## Mo2Se3Te (P3m1), neutral selenium on the molybdenum site (next to 6 Se), 24-atom cell, μi = μi(pure element)
MACE-MPA-0+D3(BJ) (machine-learned potential) results
formation energy: 3.72 eV

## (100)-oriented SrCu2Sb2 surface (P4/nmm), film thickness 9.0 Å
PBE results
work function: 3.78 eV

## (11-20)-oriented w-BN surface (P63mc), film thickness 3.8 Å
PBEsol results
calculated band gap: 2.12 eV
measured: bulk BN (hexagonal (hBN), P63/mmc): optical gap 5.9 eV (electron energy loss spectroscopy)

## Al3In (R-3m), neutral hydrogen interstitial, -1.5% biaxial strain in the (111) plane, 36-atom supercell
PBE results
largest shift of a host atom: 0.210 Å

## monoclinic LaBO3
CHGNet 0.3.0 (machine-learned potential) results
volume: 13.1 Å³ per atom
measured: volume 12.86 Å³/atom (diffraction)

## Mn2SSe (R-3m), neutral sulfur on the selenium site, 28 atoms per supercell
PBEsol results
mean outward shift of the defect site's first shell of neighbours: -0.116 Å
largest shift of a host atom: 0.123 Å

## KSbS2 (C2/c), (001) surface, 14.8 Å film
HSE06@PBE results
calculated band gap: 2.12 eV
measured: bulk KSbS2 (C2/c): band gap 1.67 eV (polycrystal, 300 K, database entry flagged as not calculated)

## wurtzite AlN (P63mc), under -1.5% of biaxial strain in the (0001) plane
PBE results
calculated widest gap near the Fermi level: 4.359 eV
calculated gap between filled and empty levels: 4.359 eV
measured: unstrained AlN (adamantine, P63mc): band gap 6.2 eV (300 K)

## MgZnO2 (P3m1), Mn substituting for Zn (site 3 of 3), 11.1% Mn
PBEsol results
net spin moment of the cell: 5 μB
largest spin moment on one atom: 3.834 μB

## ZrNCl, neutral N vacancy in a sheet, 24-atom cell, from the pure elements
revTPSS results
remark: doubtful: it includes the strain energy of another functional's geometry
formation energy: 3.14 eV

## (10-10)-oriented SrAg4Sb2 surface (R-3m), film thickness 4.1 Å
PBEsol results
remark: doubtful
density of states within about 0.2 eV of the Fermi level: 0.378 states/eV per atom

## (010)-oriented CeLaAl2Si2 surface (Imm2), film thickness 4.3 Å
PBE results
work function: 3.07 eV